r2SCAN+rVV10 predicts that ScZn2SbS3O3 in P1 (remark: doubtful: the cell and its end members may not have kept one structure) has a ΔE<sub>mix</sub> vs. R3 ScZn<sub>2</sub>SbO<sub>6</sub> and R3 ScZn<sub>2</sub>SbS<sub>6</sub> of 71.88 meV atom⁻¹.
DFT (r2SCAN) gives ordered Cs<sub>1.5</sub>Rb<sub>0.5</sub>Te in P-4m2 a lowest optical phonon frequency at Γ (imaginary shown as negative) of 37.01 cm-1, a mean electronic dielectric constant ε<sub>∞</sub> of 3.273, a long-wavelength index of refraction (isotropic average) of 1.809 and a Δn (n<sub>e</sub> − n<sub>o</sub>) of 0.001.
DFT (PBEsol) gives SrRu<sub>2</sub>O<sub>6</sub> in P-31m (biaxial ε<sub>∥</sub> = +0.8%, (10-10) plane) a lowest optical phonon frequency at Γ (imaginary shown as negative) of 105.3 cm-1.
r2SCAN+D3(BJ) predicts that HgGaBr<sub>4</sub> in P-1 (at 1.5 GPa) (remark: without LO-TO splitting) has a highest-frequency Γ mode without LO–TO splitting of 298 cm-1.
r2SCAN+D3(BJ)-ATM predicts that Zr<sub>3</sub>As<sub>2</sub>O<sub>3</sub> in Cmcm has an electron effective mass m* of 0.86 m_0.
DFT (r2SCAN) predicts that AuGeSb in P2<sub>1</sub>3 has an enthalpy of formation of 0.0 eV/atom.
AM05 gives BaAuZn<sub>2</sub>Sn in I4mm an enthalpy of formation of -0.4 eV/atom.
DFT (PBEsol) predicts that Cd<sub>2</sub>Mg<sub>2</sub>STe<sub>3</sub> in Amm2 (remark: doubtful) has a total (electronic + ionic) dielectric constant of 10.
DFT (r2SCAN) gives LaPd<sub>2</sub> in Fd-3m a ρ of 9.727 g/cm3, a ⟨d<sub>NN</sub>⟩ of 2.928 Å, a cell length a of 7.832 Å and a ⟨d⟩ from the Pd site to its 6 NNs of 2.769 Å.
MEAM (force field) gives MnFe<sub>2</sub>Co in R-3m a lowest optical phonon frequency at Γ (imaginary shown as negative) of 80.85 cm-1.
DFT (PBEsol) predicts that YSc<sub>4</sub>GaN<sub>6</sub> in Pmmm has a volume per atom of 11 Å^3/atom.
DFT (r2SCAN) gives Hf2Sn in Cmmm (-1% biaxial strain in the (100) plane) a lowest optical phonon frequency at Γ (imaginary shown as negative) of 87.26 cm-1.
hybrid DFT (HSE06) predicts that BaSr<sub>2</sub>NiS<sub>2</sub>O<sub>2</sub> in P1 has a net magnetization of 0.2 μB/atom.
DFT (PBEsol) gives AgGaCl<sub>3</sub>Br in P1 (under uniaxial strain of -2% in the [100] direction) a volume per atom of 29 Å^3/atom.
MS-B86bl predicts that YNiGe in P6<sub>3</sub>/mmc has a density of states within about 0.2 eV of the Fermi energy of 0.820 states/eV per atom.
hybrid DFT (HSE06) gives W2VB4 in Immm an enthalpy of formation of -0.5 eV/atom.
DFT-LDA predicts that LaZrCo<sub>2</sub>Sn<sub>2</sub> in P-3m1 has a density of states within about 0.2 eV of the Fermi energy of 0.588 states/eV per atom.
PET-OMat-S (machine-learned potential) predicts that Rh2CuAl in P4/mmm has a lowest optical phonon frequency at Γ (imaginary shown as negative) of 86.51 cm-1.
hybrid DFT (HSE06) gives Ca<sub>3</sub>MgPNI<sub>2</sub> in Pm a calculated E<sub>gap</sub> of 2.5 eV.
r2SCAN+rVV10 predicts that Ca<sub>2</sub>Si<sub>3</sub> in C2/m has an enthalpy of formation of -0.2 eV/atom.
DFT (PBEsol) gives zinc-blende AlAs in F-43m (+1.5% uniaxial strain along [110]) a volume per atom of 23 Å^3/atom. In experiments on unstrained AlAs (F-43m), the volume is 22.67 Å³/atom (diffraction).
DFT (r2SCAN) predicts that Al3P2As in P3m1 (+0.75% uniaxial strain along [1-100]) has a lowest optical phonon frequency at Γ (imaginary shown as negative) of 83.81 cm-1, a lattice thermal conductivity (κ<sub>xx</sub> + κ<sub>yy</sub> + κ<sub>zz</sub>)/3 at 300 K of 58.08 W m-1 K-1, a 300 K lattice thermal conductivity (LTC) transverse to the c axis of 67.06 W m-1 K-1, a c-axis component of the lattice thermal conductivity tensor at 300 K of 40.13 W m-1 K-1 and an isotropic average of the lattice thermal conductivity tensor at 300 K in the absence of isotopic disorder of 58.08 W m-1 K-1.
WC gives Y<sub>2</sub>AsO<sub>2</sub> in I4/mmm a lowest optical phonon frequency at Γ (imaginary shown as negative) of 71.21 cm-1.
MACE-MPA-0 (machine-learned potential) gives Lu<sub>2</sub>Pd<sub>2</sub>Ge in Immm a volume per atom of 20 Å^3/atom.